Simulation summary

GGA-PBEsol gives tetragonal mercury indium aluminum telluride HgInAlTe4 [I-4] a unit-cell edge length a of 6.128 Å and a c-axis length of 12.25 Å. GGA-PBE gives CdS [P-3m1] a unit-cell edge length a of 3.874 Å and a c-axis length of 6.459 Å. GGA-PBE predicts that In(Cu) in tetragonal cupric oxide (CuO) [P4_2/mmc] (1 out of 16) has a unit-cell edge length a of 2.976 Å, a c-axis length of 5.218 Å, a ⟨d⟩ from the doped site to its 4 NNs of 2.142 Å and a relative change in mean atomic volume of 2.721 %. GGA-PBEsol predicts that In(Si) (site 2 of 3) in orthorhombic ordered Ge0.25Si0.75 [Pmm2] (+1% equibiaxial strain in (100) ∥ cubic {110}, replacing 1 in every 24) has a unit-cell edge length a of 3.908 Å, a unit-cell parameter b of 3.917 Å, a c-axis length of 5.534 Å, a ⟨d⟩ from the doped site to its 4 NNs of 2.529 Å and a relative change in mean atomic volume of 0.893 %. GGA-PBE gives Sn(Sb) in half-Heusler yttrium platinum antimonide (1 out of 8) a unit-cell edge length a of 6.621 Å, a ⟨d⟩ from the doped site to its 4 NNs of 2.858 Å and a relative change in mean atomic volume of 0.285 %. GGA-PBE predicts that orthorhombic silver tantalum sulfide AgTaS3 [Cmcm] has a unit-cell edge length a of 3.393 Å, a unit-cell parameter b of 14.31 Å, a c-axis length of 7.778 Å, a mass density of 6.770 g cm⁻³, a mean nearest-neighbour distance of 2.502 Å and a minimum nearest-neighbour distance of 2.447 Å. Experimentally, AgTaS3 (Cmcm) has a = 3.376, b = 14.061, c = 7.749 Å (diffraction, on the paper's own axes). Experimentally, AgTaS3 (phase not stated) has a density of 6.82 g/cm³ (orthorhombic, layered). GGA-PBE gives Ge(In) in trigonal ordered In0.5Al0.5N [P3m1] (ε_biaxial = +1.5%, strain plane (0001) in the ordered-cell basis, doping level 1/9) a unit-cell edge length a of 3.386 Å, a c-axis length of 5.412 Å, a ⟨d⟩ from the doped site to its 4 NNs of 1.917 Å and a relative change in mean atomic volume of -0.772 %. GGA-PBEsol predicts that Sb(Pb) (site 2 of 2) in trigonal ordered PbGe2.5Si2.5 [P3m1] (1 out of 6) has a unit-cell edge length a of 4.066 Å, a c-axis length of 20.20 Å, a ⟨d⟩ from the doped site to its 3 NNs of 2.540 Å and a relative change in mean atomic volume of -0.026 %. r²SCAN predicts that Ta substituting for Th in ThSc3As4 [Pm-3m] (1 in 4) has a unit-cell edge length a of 5.602 Å, a ⟨d⟩ from the doped site to its 6 NNs of 2.666 Å and a relative change in mean atomic volume of -4.069 %. GGA-PBE gives Zr(Nb) in hexagonal ordered Ta0.5Nb0.5N [P-6m2] (1 out of 9) a unit-cell edge length a of 2.965 Å, a c-axis length of 5.787 Å, a ⟨d⟩ from the doped site to its 6 NNs of 2.282 Å and a relative change in mean atomic volume of 0.674 %. r²SCAN+D3(BJ) predicts that Bi substituting for Zr in HfZrS4 [C2/m] (25% Bi) has a unit-cell edge length a of 13.35 Å, a unit-cell parameter b of 3.677 Å, a c-axis length of 6.375 Å, a ⟨d⟩ from the doped site to its 6 NNs of 2.676 Å and a relative change in mean atomic volume of 2.125 %. GGA-PBE predicts that trigonal cobalt nickel silicide CoNi2Si6 [P-3m1] has a unit-cell edge length a of 3.821 Å and a c-axis length of 9.334 Å. GGA-PBEsol predicts that Bi(V) in rutile vanadium dioxide [P4_2/mnm] (25% Bi-doped) has a unit-cell edge length a of 4.649 Å, a c-axis length of 3.066 Å, a ⟨d⟩ from the doped site to its 6 NNs of 2.222 Å and a relative change in mean atomic volume of 14.52 %. GGA-PBE gives triclinic KHInBP2O9 [P-1] a unit-cell edge length a of 5.352 Å, a unit-cell parameter b of 8.454 Å, a c-axis length of 8.495 Å, a mass density of 3.265 g cm⁻³, a mean nearest-neighbour distance of 1.574 Å and a mean K–neighbor distance (10 nearest neighbors) of 3.011 Å. r²SCAN gives Zn(Mn) in tetragonal manganese sulfide (MnS) [I-4m2] (1 out of 16) a unit-cell edge length a of 3.939 Å, a c-axis length of 5.468 Å, a ⟨d⟩ from the doped site to its 4 NNs of 2.344 Å and a relative change in mean atomic volume of -0.376 %. GGA-PBE predicts that P(S) in sphalerite (zinc sulfide) (1 out of 16) has a unit-cell edge length a of 5.449 Å, a ⟨d⟩ from the doped site to its 4 NNs of 2.318 Å and a relative change in mean atomic volume of 0.122 %. PBE+D3(BJ) gives 2H-niobium disulfide a unit-cell edge length a of 3.302 Å, a c-axis length of 11.88 Å, a mass density of 4.651 g cm⁻³, a mean nearest-neighbour distance of 2.465 Å and a mean interlayer spacing ⟨d⟩ of 5.938 Å. In the lab, NbS2 (P63/mmc) shows a = 3.31 Å (2H) and a density of 4.41 g/cm³ (hexagonal). PBE+D3(BJ) predicts that Sc substituting for Nb in NbWS4 [P-6m2] (1 in 4) has a unit-cell edge length a of 3.249 Å, a c-axis length of 12.02 Å, a ⟨d⟩ from the doped site to its 6 NNs of 2.506 Å and a relative change in mean atomic volume of 1.604 %. DFT-LDA predicts that orthorhombic zirconium titanium nitride ZrTiN [Pmn2_1] has a unit-cell edge length a of 3.124 Å, a unit-cell parameter b of 5.125 Å and a c-axis length of 5.102 Å. DFT-LDA gives trigonal Pb3S2Se [P-3m1] a unit-cell edge length a of 4.173 Å, a c-axis length of 10.21 Å, a mass density of 8.243 g cm⁻³, a mean nearest-neighbour distance of 2.937 Å and a minimum nearest-neighbour distance of 2.924 Å. GGA-PBEsol gives a (001) film of nickel germanide (NiGe) (ca. 12 Å thick) a unit-cell edge length a of 3.429 Å, a unit-cell parameter b of 5.323 Å, a mean nearest-neighbour distance of 2.329 Å and a vertical distance between the top and bottom atoms of 10.28 Å. DFT-LDA predicts that monoclinic silver copper fluoride AgCuF4 [P2_1/c] has a unit-cell edge length a of 4.954 Å, a unit-cell parameter b of 5.229 Å, a c-axis length of 5.323 Å, a mass density of 5.970 g cm⁻³, a mean nearest-neighbour distance of 1.887 Å and a conventional-cell β of 93.56 degrees. GGA-PBEsol gives tetragonal lanthanum tantalate (LaTaO4) [I-4m2] a unit-cell edge length a of 4.017 Å, a c-axis length of 11.90 Å, a mass density of 6.638 g cm⁻³, a mean nearest-neighbour distance of 2.033 Å and a mean La–neighbor distance (6 nearest neighbors) of 2.413 Å. r²SCAN predicts that MgHg2STe2 [P3m1] has a unit-cell edge length a of 4.486 Å, a c-axis length of 10.83 Å, a mass density of 6.268 g cm⁻³, a mean nearest-neighbour distance of 2.654 Å and a minimum nearest-neighbour distance of 2.424 Å. rVV10 gives tetragonal tin copper oxide SnCuO2 [P4mm] a unit-cell edge length a of 3.865 Å, a c-axis length of 4.326 Å, a mass density of 5.503 g cm⁻³, a mean nearest-neighbour distance of 2.046 Å and a mean interlayer spacing ⟨d⟩ of 4.326 Å. PBE+D3(BJ) gives Au(Mg) in rhombohedral Al2MgS2Se2 [R-3m] (ε_biaxial = -2.4%, strain plane (0001) in the ordered-cell basis, doping level 1/4) a unit-cell edge length a of 3.694 Å, a c-axis length of 37.93 Å, a ⟨d⟩ from the doped site to its 6 NNs of 2.578 Å and a relative change in mean atomic volume of 0.328 %. GGA-PBEsol predicts that a (100) film of Ti-Ga compound TiGa3 (ca. 8 Å thick) has a unit-cell edge length a of 3.757 Å, a unit-cell parameter b of 8.699 Å, a mean nearest-neighbour distance of 2.663 Å and a vertical distance between the top and bottom atoms of 5.811 Å. GGA-PBEsol predicts that Fe(Zn) (site 1 of 2) in orthorhombic ordered Mg0.2Zn0.8O [Imm2] (25% Fe-doped) has a unit-cell edge length a of 3.185 Å, a unit-cell parameter b of 16.24 Å, a c-axis length of 4.576 Å, a ⟨d⟩ from the doped site to its 4 NNs of 1.979 Å and a relative change in mean atomic volume of 0.311 %. GGA-PBEsol predicts that Zn(Ga) in a sheet of gallium selenide (GaSe) (1 out of 18) has a unit-cell edge length a of 3.771 Å, a vertical distance between the top and bottom atoms of 4.837 Å, a ⟨d⟩ from the doped site to its 4 NNs of 2.436 Å and a ΔA_atom/A_atom of 0.887 %. PBE+D3(BJ) predicts that 1T-hafnium diselenide has a unit-cell edge length a of 3.717 Å, a c-axis length of 6.066 Å, a mass density of 7.698 g cm⁻³, a mean nearest-neighbour distance of 2.669 Å and a mean interlayer spacing ⟨d⟩ of 6.066 Å. In the lab, it shows a = 3.748, c = 6.159 Å (octahedral coordination) and a density of 7.46 g/cm³. PBE+D3(BJ) predicts that trigonal MoNbSe2S2 [P3m1] has a unit-cell edge length a of 3.286 Å and a c-axis length of 12.30 Å. GGA-PBEsol predicts that Hf(Zr) in tetragonal Zr-Mo compound ZrMo2 [I4_1/amd] (1-in-8 doping, with -0.8% equibiaxial strain parallel to (001)) has a unit-cell edge length a of 5.282 Å, a c-axis length of 7.593 Å, a ⟨d⟩ from the doped site to its 16 NNs of 3.144 Å and a relative change in mean atomic volume of -0.145 %.